Simulation summary

1. hexagonal ZnMoN2 (P6_3mc, #186), temperature: 300: Boltzmann equation in r2SCAN κl,avg at room temperature (r²SCAN) 18.4 W/m-K, average phonon broadening relative to mode frequency at room temperature from the BTE with the r2SCAN functional 1.4 %, fractional contribution of intermode tunnelling to κph at room temperature from the phonon Boltzmann equation in r2SCAN 1 %
2. trigonal HfZrSiCl2 (P3m1, #156): r2SCAN+rVV10 atomic volume 21.7 Å³/atom
3. orthorhombic AgZn (Pnma, #62): PBEsol, at 300 K with vibrations finite-temperature volume V at room temperature (DFT-PBEsol, vibrations included) 15.51 Å³/atom [experiment: AgZn (Pm-3m): volume = 15.72 Å³/atom (diffraction)]
4. trigonal Bi2O3 (P-3m1, #164): r2SCAN+rVV10 calculated Eg 1.44 eV [experiment: Bi2O3 (phase not stated): band gap = 2.8 eV (n-type)]
5. rhombohedral Co2Sn3Te3 (R-3, #148): hybrid DFT (HSE06) calculated smallest direct gap 0.86 eV
6. monoclinic LiBePdBr5 (C2/m, #12): r2SCAN+rVV10 net magnetic moment μ 0.00 μB per atom
7. triclinic TlGaSn2Se6 (P1, #1): DFT (r2SCAN) high-frequency dielectric constant 7.08
8. hexagonal ScNb2AlC2 (P6_3/mmc, #194): DFT (r2SCAN) α_sol (flat surface) 49 %, plasmonic figure of merit −ε′/ε″ at 633 nm 0.00, reflectance (633 nm) 51 %, reflectance difference between polarizations at 633 nm 2 points, median-to-maximum ratio of the plasma frequencies along the three principal axes 1
9. rhombohedral Ca2SbI (R-3m, #166): r2SCAN+rVV10 calculated Eg 1.39 eV
10. cubic Sc2Ru6C (Fm-3m, #225): r2SCAN+rVV10 calculated Eg 0.00 eV
11. tetragonal KWO2N (P4mm, #99): r2SCAN+rVV10 net magnetic moment μ 0.00 μB per atom
12. LuHS (P4/nmm): r2SCAN+D4 effective mass of electrons 0.36 mₑ
13. cubic ordered LiBr0.75Cl0.25 (Pm-3m, #221): HSE06, on the structure from r2SCAN+rVV10, of the electrons alone, at long wavelengths optical birefringence from the HSE06 hybrid functional 0.000, refractive index n (HSE06) 1.779
14. monoclinic Na3Sb2Br9 (C2, #5): DFT (r2SCAN) atomic volume 34.2 Å³/atom
15. tetragonal ordered MgSe0.5S0.5 (P-4m2, #115): r2SCAN, of the electrons alone, at long wavelengths real part of the refractive index 2.002, linear birefringence 0.001
16. PbTeI6 (R-3): rev-vdW-DF2 heat of formation -0.25 eV/atom
17. α-Ta2C (P-3m1, #164): r2SCAN+rVV10, from the Fermi surface average plasma frequency 3.93 eV
18. monoclinic Hf(CN2)2 (C2/m, #12): hybrid DFT (HSE06) calculated smallest direct gap 3.49 eV
19. cubic La3Ir4Ga4 (I-43m, #217): DFT (r2SCAN) calculated density 10.61 g cm⁻³, signed distance to the hull of all other phases (positive above) 25 meV/atom, cohesive energy 5.51 eV/atom, density of states at the Fermi level 0.61 per eV per atom
20. 2H-ZnS: DFT (r2SCAN) effective mass of electrons 0.20 mₑ [experiment: electron mass = 0.28 m_e (experimental value quoted from Madelung's 1992 compilation)]
21. trigonal TlTe (P-3m1, #164): r2SCAN+rVV10 heat of formation -0.12 eV/atom [experiment: TlTe (I4/mcm): formation enthalpy = -45 kJ/mol (at 298 K, by electromotive force measurements)]
22. hexagonal ZrHS (P-6m2, #187): DFT (PBEsol) ωln 16.9 meV, London magnetic penetration depth of the defect-free crystal 58 nm, ξ0 (clean limit) 6 nm, superconducting gap variation over the Fermi surface 42 %, λep⟨(ħω)²⟩ 3626 meV²
23. hexagonal Ca2PdGe3 (P6/mmm, #191): DFT (r2SCAN) smallest eigenvalue of the plasma frequency tensor 3.01 eV, α_sol (flat surface) 54 %, plasmonic figure of merit −ε′/ε″ at 633 nm 0.00, reflectance (633 nm) 37 %, light transmittance τv of a layer of thickness 10 nm under daylight illumination 26 %, reflectance difference between polarizations at 633 nm 26 points
24. Ta2BBr2 (P-3m1): r2SCAN+rVV10 calculated Eg 0.00 eV
25. trigonal PtTe2 (P-3m1, #164): anisotropic Eliashberg theory in PBEsol Tc obtained by solving the anisotropic Eliashberg equations 0.0 K
26. orthorhombic YSeS (Immm, #71): r2SCAN+rVV10 calculated Eg 0.62 eV
27. orthorhombic KTiO2(OH) (Pmma, #51): DFT (r2SCAN) net magnetic moment μ 0.00 μB per atom
28. orthorhombic LuTe3 (Cmcm, #63): DFT-LDA heat of formation -0.84 eV/atom
29. tetragonal RbNbWO6 (P4_1, #76): DFT (r2SCAN) net magnetic moment μ 0.00 μB per atom
30. tetragonal HfBi2 (I4/mcm, #140): linear response in PBEsol electron-phonon interaction constant λ 0.24
31. LiCa2NS (P4/mmm): DFT (r2SCAN) calculated density 2.52 g cm⁻³, signed distance to the hull of all other phases (positive above) 35 meV/atom, cohesive energy 4.11 eV/atom
32. tetragonal ordered K0.5Na0.5AuH3 (P4/nmm, #129): an independent-particle absorption spectrum (r2SCAN, shifted to HSE06's gap) high-frequency dielectric constant ε∞ in the independent-particle approximation 8.78, IPA birefringence Δn(0) in the static limit 0.840, long-wavelength refractive index (IPA) 2.96, spread in the absorption edge across light polarizations 0.77 eV, calculated offset of the absorption edge above Eg 0.05 eV